First-principles data

BaS$_2$ in C2/c, No. 15
functional: r2SCAN+rVV10
depth of the self-trapped hole's level: 0.60 eV
hole self-trapping energy: 0.21 eV

Be$_2$GeP$_4$Sn in I$\bar{4}$, No. 82
functional: a fit to the RPA's screening (on r2SCAN's bands)
inverse range of the screening: 1.26 Å⁻¹

β-P$_2$Zn, Cu incorporated on the Zn sublattice
functional: the study of a defect (r2SCAN, against HSE06's band edges)
defect's formation energy in mid-gap, under the growth that favours it: -0.03 eV

Bi$_4$Se$_3$Te$_3$ in R3m, No. 160, (0001)-oriented surface
functional: r2SCAN+rVV10
remark: from the mean of two unlike faces
semilocal electron affinity: 4.57 eV
semilocal ionisation energy: 4.83 eV

AlCeNi$_4$ in Cmmm, No. 65
functional: r²SCAN
bulk modulus: 144 GPa

FeRu in Pm$\bar{3}$m, No. 221, (101)-oriented surface
functional: r²SCAN
work function: 4.73 eV

B$_2$Nb$_2$Os in P4/mnc, No. 128
functional: r²SCAN
volume: 11.9 Å³ per atom

AsCl$_2$Pr$_3$S$_5$ in Cc, No. 9
functional: HSE06
remark: 4f levels left out
calculated band gap: 3.13 eV

Ca$_3$Ge$_3$Pd in C2/m, No. 12
functional: r²SCAN
volume: 22.6 Å³ per atom

SrFe2(P2O7)2 in P-1, (01-1) surface
functional: r2SCAN+U+rVV10
surface energy: 0.97 J/m²

LaO$_4$Pd$_3$ in Pm$\bar{3}$n, No. 223, (211)-oriented surface
functional: r²SCAN
work function: 4.54 eV

Bi$_3$Cs$_4$Tl in P2$_1$/c, No. 14
functional: r2SCAN+rVV10
density: 6.35 g/cm³
energy above competing phases: 16 meV/atom
cohesive energy: 2.12 eV/atom
states at Fermi level: 0.15 per eV per atom

O$_8$Pb$_3$V$_2$ in R$\bar{3}$m, No. 166
functional: HSE06
calculated band gap: 4.32 eV

GaIn$_3$P$_4$ in P$\bar{4}$3m, No. 215
functional: r²SCAN
formation energy: -0.40 eV per atom

Ba$_2$O$_6$TeZn in Fm$\bar{3}$m, No. 225
functional: HSE06
calculated least direct gap: 2.62 eV
calculated band gap with spin-orbit coupling: 2.62 eV
experiment: Ba2O6TeZn (12-layer polytype, R-3m): band gap = 3.52 eV (powder, UV-visible absorption)

15R-SZn in R3m, No. 160, (11$\bar{2}$0)-oriented surface
functional: r²SCAN
surface energy: 0.51 J/m²